r²SCAN run on tetragonal Ba5In intermetallic in #123, uniaxial ε_[100] = +2%, ε_⊥ = 0 finished: computed band gap = 0.00 eV
rVV10 run on triclinic C40H24S2 in #2, at 1 gigapascals finished: computed band gap = 0.69 eV; vs lab value: C40H24S2 (P-1): optical gap 1.81 eV (film, UV-vis absorption onset)
HSE run on BiCrI6 in C2 finished: computed band gap = 1.79 eV
PBE0@PBE run on ε-tellurium tetraiodide finished: computed band gap = 3.06 eV
DD-RSH-CAM run on rhombohedral Ga4AlInN6 (gallium aluminum indium nitride) in #146 finished: computed band gap = 3.31 eV
r²SCAN+SOC run on orthorhombic Sr2LiCuP2 (strontium lithium copper phosphide) in #25 (remark: doubtful: the gap is so narrow that the bands may be crossed or inverted) finished: computed band gap = 0.08 eV
GGA-PBEsol run on rhombohedral NbB3 (niobium boride) in #166 finished: computed band gap = 0.00 eV
GGA-PBEsol run on tetragonal PbCd2SeTe2 in #139, using the PbGe2SeTe2 cell parameters finished: computed band gap = 0.00 eV
HSE run on rhombohedral InAl4N2P3 in #160, under biaxial strain of +2% in the (0001) plane finished: computed band gap = 0.72 eV
GGA-PBEsol run on orthorhombic Nb11W intermetallic in #71, at 10 gigapascals finished: computed band gap = 0.00 eV
M06-SX run on tetragonal InBiTa2O8 (indium bismuth tantalum oxide) in #82, using the InBiV2O8 cell parameters finished: computed band gap = 3.48 eV
HSE run on rhombohedral Cu6Sn intermetallic in #166, +2.25% equibiaxial strain in (10-10), other strain components zero finished: computed band gap = 0.00 eV
HSEsol run on HfRh4In2Si in P4/mmm, +2% biaxial strain in the (001) plane, other dimensions held finished: computed band gap = 0.00 eV
HSE run on monoclinic Pd8Ga2Bi intermetallic in #12, using the Pd8Si2Bi cell parameters finished: computed band gap = 0.00 eV
HSE run on hexagonal Ba3RhC3N3 in #176, at 6 gigapascals finished: computed band gap = 1.05 eV
GGA-PBEsol run on Lu3SbO3 in C2/m (remark: doubtful: the gap is so narrow that the bands may be crossed or inverted) finished: computed band gap = 0.14 eV
HSEsol run on tetragonal InGa2 intermetallic in #139, +3% uniaxial deformation along [100] finished: computed band gap = 0.00 eV
r²SCAN run on TiPdSi2 in P4/mmm, -1% biaxial strain in the (001) plane finished: computed band gap = 0.00 eV
r²SCAN+D3(BJ) run on tetragonal Ag5Li3 intermetallic in #123 finished: computed band gap = 0.00 eV
HSE run on cubic tin in #223 finished: computed band gap = 0.00 eV; vs lab value: Sn (α, Fd-3m): band gap 0.0 eV (300 K)
rVV10 run on CsCl-type cobalt monosilicide in #221, ferromagnetic configuration finished: computed band gap = 0.00 eV
PBEsol+D3(BJ) run on rhombohedral SiGeSb2Se6 in #148, R-3 site ordering, fraction of unlike pairs = 100% finished: computed band gap = 0.39 eV
LAK run on A15 Mo3Pt in #223, at 5 gigapascals finished: computed band gap = 0.00 eV; vs lab value: Mo3Pt (A15, Pm-3n) at ambient pressure: band gap 0 eV (a metal, no gap)
HSE run on LuBr3 in P63/m finished: computed band gap = 4.47 eV
DD-PBE0 run on monoclinic C6H6N2OS2 in #4 finished: computed band gap = 3.84 eV
HSE06+D3(BJ) run on triclinic C10H7Sb3 in #2, at 1.5 gigapascals finished: computed band gap = 0.65 eV
HSE run on orthorhombic Cu2ZnGeTe4 in #39 (remark: doubtful) finished: computed band gap = 0.36 eV
r²SCAN run on trigonal CoAuCuIn3 intermetallic in #164 finished: computed band gap = 0.00 eV
B3PW91 run on orthorhombic InGa3P2Sb2 in #35 finished: computed band gap = 0.79 eV
HSE run on tetragonal RuCu4Au4 intermetallic in #139 finished: computed band gap = 0.00 eV
HSE run on rhombohedral FeBiO (iron bismuth oxide) in #166 finished: computed band gap = 0.00 eV
r²SCAN run on monoclinic Ag7Al3 intermetallic in #12, +1.5% [001]/[010] shear strain finished: computed band gap = 0.00 eV